{"compound": "Ti₂HfO₆", "space_group": "P3̄m1, trigonal", "method": "r2SCAN", "remark": "doubtful: it includes the strain energy of another functional's geometry", "formation enthalpy [eV per atom]": -3.33}
{"compound": "ordered Zr₀.₅Ti₀.₅O₂", "space_group": "C2/m, monoclinic", "method": "MACE-MPA-0 (machine-learned potential)", "atomic volume [Å^3/atom]": 13.6}
{"compound": "VTiSi₄", "space_group": "Amm2, orthorhombic", "system": "(010) plane strained biaxially by -1.2%", "method": "r2SCAN", "remark": "doubtful: the k-mesh, or the interpolation on it, may be too coarse", "near-Fermi-level density of states (DOS, window half-width ≈ 0.2 eV) [states/eV per atom]": 0.444}
{"compound": "BiCd₂Ba₂AsF₂", "space_group": "P4mm, tetragonal", "system": "(001) plane strained biaxially by +1%", "method": "PBE", "lattice parameter a [Å]": 4.622, "lattice parameter c [Å]": 9.746, "density [g cm⁻³]": 6.552, "average nearest-neighbor distance [Å]": 2.794, "minimum first-shell distance around Bi [Å]": 3.011, "longest Bi–X distance (X = first-shell neighbor) [Å]": 3.011}
{"compound": "ordered Ge₀.₇₅Si₀.₂₅", "space_group": "R3m, rhombohedral", "system": "+3.6% shear deformation between [0001] and [112̄0]", "method": "LDA", "ΔE vs. the undeformed cell [meV per atom]": 4.280, "shearing stress [GPa]": 1.744}
{"compound": "B₄N₃P", "space_group": "P6̄m2, hexagonal", "method": "rev-vdW-DF2", "remark": "doubtful: the gap is so narrow that the bands may be inverted", "orientationally averaged effective hole mass (harmonic average) [m0]": 0.048}
{"compound": "Bi₂SSeTe", "system": "nanosheet", "method": "HSE06", "calculated VBM–CBM gap [eV]": 1.82}
{"compound": "Ni₆PtFe", "space_group": "Fm3̄m, cubic", "method": "PBEsol", "near-Fermi-level density of states (DOS, window half-width ≈ 0.2 eV) [states/eV per atom]": 1.147, "spin polarization near EF [%]": -67.92, "VRH shear modulus G [GPa]": 103.2, "VRH Young's modulus [GPa]": 269.4, "C11 [GPa]": 315.1, "C12 [GPa]": 187.5}
{"compound": "ScCdInO4", "space_group": "R3m", "method": "MACE-MPA-0+D3(BJ) (machine-learned potential)", "C44 [GPa]": 20.23, "Hill-averaged Poisson ratio": 0.387, "polycrystalline longitudinal elastic wave velocity vl [km s⁻¹]": 5.571, "aggregate shear-wave velocity VS [km s⁻¹]": 2.388, "Debye temperature (elastic) [K]": 333.9}
{"compound": "Nb₂LaKO₆", "space_group": "P4/mmm, tetragonal", "method": "vdW-DF-cx", "near-Fermi-level density of states (DOS, window half-width ≈ 0.2 eV) [states/eV per atom]": 0.278}
{"compound": "Al2NP", "space_group": "P3m1", "method": "PBEsol", "lowest q = 0 optical phonon frequency ν_opt (minus sign if imaginary) [cm^-1]": 144.9}
{"compound": "ordered Cs₀.₅Rb₀.₅CuHfN₂", "space_group": "I4̄2m, tetragonal", "system": "(001) plane strained biaxially by +0.5%", "method": "PBE", "atomic volume [Å^3/atom]": 19.6}
{"compound": "Sb₂SeTe₂", "system": "nanosheet", "method": "HSEsol", "calculated minimum vertical band gap [eV]": 1.185}
{"compound": "Ge₂Bi₃SbTe₈", "system": "nanosheet", "method": "PBE", "electron affinity χ [eV]": 4.12}
{"compound": "ordered GaAs₀.₅Sb₀.₅", "space_group": "P3m1, trigonal", "system": "with the lattice vectors of In₂AsSb", "method": "r2SCAN", "remark": "without LO-TO splitting", "maximum zone-center phonon frequency (no LO-TO splitting) [cm^-1]": 191}
{"compound": "ReZnPb₂O₆", "space_group": "Fm3̄m, cubic", "method": "SevenNet-l3i5 (machine-learned potential)", "remark": "without LO-TO splitting", "maximum zone-center phonon frequency (no LO-TO splitting) [cm^-1]": 786}
{"compound": "Cr₅Te₈", "space_group": "C2/m, monoclinic", "system": "(001) plane strained biaxially by +1%", "method": "PBE", "near-Fermi-level density of states (DOS, window half-width ≈ 0.4 eV) [states/eV per atom]": 0.332, "spin polarization near EF [%]": 19.95, "max. atomic spin moment ms [μ_B]": 3.324}
{"compound": "ordered NbReSe₃.₅Te₀.₅", "space_group": "Pm, monoclinic", "system": "(001) plane strained biaxially by -1.5%", "method": "PBE+D3(BJ)", "near-Fermi-level density of states (DOS, window half-width ≈ 0.4 eV) [states/eV per atom]": 0.509, "ΔE vs. the undeformed cell [meV per atom]": 5.990, "direction-averaged in-plane stress σip (positive for tension) [GPa]": -3.044}
{"compound": "Co₆TaTi", "space_group": "P4/mmm, tetragonal", "system": "+3% axial strain in the [100] direction", "method": "EAM (force field)", "ΔE vs. the undeformed cell [meV per atom]": 3.628, "uniaxial stress (tension positive) [GPa]": 3.150}
{"compound": "V₃Al₃As₈", "space_group": "P6̄, hexagonal", "method": "MACE-MPA-0 (machine-learned potential)", "C11 [GPa]": 10.91, "C12 [GPa]": 77.64, "C13 [GPa]": 30.47, "C33 [GPa]": 55.50, "C44 [GPa]": 11.03}
{"compound": "Zn₃STe₂", "space_group": "Cm, monoclinic", "system": "(010) plane strained biaxially by -3%", "method": "PBE", "calculated VBM–CBM gap [eV]": 0.60}
{"compound": "MoZrC₂", "space_group": "P4/mmm, tetragonal", "method": "PBE", "near-Fermi-level density of states (DOS, window half-width ≈ 0.2 eV) [states/eV per atom]": 0.416, "Fermi-surface average of vF [10⁵ m/s]": 6.367}
{"compound": "Co₂RuSi₆", "space_group": "Immm, orthorhombic", "method": "PBEsol", "near-Fermi-level density of states (DOS, window half-width ≈ 0.2 eV) [states/eV per atom]": 0.443}
{"compound": "lead sulphide", "space_group": "Fm3̄m, cubic", "system": "with the lattice vectors of PbSe", "method": "PET-OMAD-S (machine-learned potential)", "compression modulus [GPa]": 37, "expt.": "unstrained PbS (Fm-3m): bulk modulus = 58.6 GPa (295 K, Voigt-Reuss-Hill average of measured elastic constants)"}
{"compound": "AuPt", "space_group": "R3̄m, rhombohedral", "system": "(0001) plane strained biaxially by +1.6%", "method": "PBEsol", "εzz (z normal to the (0001) plane) [%]": -1.804}
{"compound": "manganese metal", "space_group": "I4/mmm, tetragonal", "system": "at a pressure of 6 GPa", "method": "PBEsol", "atomic volume [Å^3/atom]": 10.2, "expt.": "Mn (I-43m) at ambient pressure: volume = 12.20 Å³/atom (diffraction)"}
{"compound": "LiH₂N", "space_group": "P4̄2₁m, tetragonal", "method": "PBE+D3(BJ)", "remark": "without LO-TO splitting", "maximum zone-center phonon frequency (no LO-TO splitting) [cm^-1]": 3314, "expt.": "LiH2N (tetragonal lithium amide, I-4): highest zone-centre phonon = 3324 cm⁻¹ (powder, Raman microscopy)"}
{"compound": "AlH3", "space_group": "R-3c", "system": "-1.5% biaxial strain in the (10-10) plane", "method": "GW (G0W0 from PBE)", "calculated VBM–CBM gap [eV]": 4.73, "expt.": "unstrained AlH3 (R-3c): optical gap = 3.72 eV (powder, UV-vis diffuse reflectance absorption edge)"}
{"compound": "Gd2SbO2", "space_group": "I4/mmm", "method": "MACE-MPA-0 (machine-learned potential)", "formation enthalpy [eV per atom]": -2.77}
{"compound": "TiHf₂N₂O", "space_group": "I4/mmm, tetragonal", "method": "SevenNet-l3i5 (machine-learned potential)", "atomic volume [Å^3/atom]": 11.1}
{"compound": "Mn₂PCl", "space_group": "P3m1, trigonal", "system": "collinear AFM, moments changing sign from one (112̄0) plane to the next", "method": "TPSS", "calculated VBM–CBM gap [eV]": 0.00}
{"compound": "manganese silicide", "space_group": "P2₁3, cubic", "system": "with the lattice vectors of MnGe", "method": "r2SCAN+rVV10", "total magnetic moment per atom [μ_B/atom]": 1.13, "expt.": "unstrained MnSi (P213): saturation moment per atom = 0.2 μB (magnetization measurement)"}